Compound & Space group & System & Method & Remark & Result & experimental value \\
\hline
As1 C1 Hf1 Ti1 & P63mc, hexagonal & - & DFT (r2SCAN) & - & mass density 8.911 g/cm3; avg. NN distance rNN 2.342 angstrom; a-axis lattice constant 3.345 angstrom; c-axis lattice parameter 12.05 angstrom; average Hf-site bond length (3 nearest neighbors) 2.291 angstrom & - \\
Ca2 Pt1 Se1 & R-3m, rhombohedral & - & DFT (r2SCAN) & - & CBM effective mass 0.21 m_e & - \\
Ni1 Pt2 Ta1 & I-4m2, tetragonal & - & hybrid DFT (HSE06) & - & V/N 14 Å3/atom & - \\
Br1 Cd1 Cl1 O2 Sr2 & I4mm, tetragonal & using the Sr2ZnO2ClBr cell parameters & DFT (r2SCAN) & - & static relative permittivity 13 & - \\
nickel(II) stannate (NiSnO3) & R-3, rhombohedral & uniaxial ε_[11-20] = -2.25%, ε⊥ = 0 & hybrid DFT (HSE06) & without LO-TO splitting & highest-frequency Γ mode without LO–TO splitting 671 cm-1 & - \\
Ba2 Rh2 Zn1 & R-3m, rhombohedral & - & r²SCAN+SOC & - & density of states within about 0.2 eV of the Fermi energy 0.670 states/eV per atom & - \\
Ga1 Mo1 Nb1 Sc1 & P4mm, tetragonal & (110) biaxial strain, ε∥ = +1%, ε⊥ = 0 & r²SCAN+rVV10 & - & density of states within about 0.2 eV of the Fermi energy 0.656 states/eV per atom; mean Fermi speed 3.351 10⁵ m/s; strain energy per atom 3.073 meV per atom; mean biaxial stress (tension positive) 2.821 GPa & - \\
silver thioaluminate (AgAlS2) & P3m1, trigonal & ε_biax = +1% in the (10-10) plane & DFT-PBEsol & - & V/N 18 Å3/atom & unstrained AgAlS2 (P3m1): volume = 18.14 Å³/atom (diffraction) \\